Calculated properties

When unstrained AgAlO2 (3-layer polytype, R-3m) is measured, a = 2.887, c = 18.316 Å (powder XRD). With HSE06, we obtain for delafossite AgAlO2 (R-3m) (+0.75% uniaxial strain along [11-20]) a lattice constant c of 18.31 Å, a density of 6.246 g/cm³, a mean distance to the nearest neighbour of 1.962 Å, a shortest distance from O to its first shell of neighbours of 1.916 Å, a longest distance from O to its first shell of neighbours of 2.101 Å and a mean transverse strain of -0.134 %.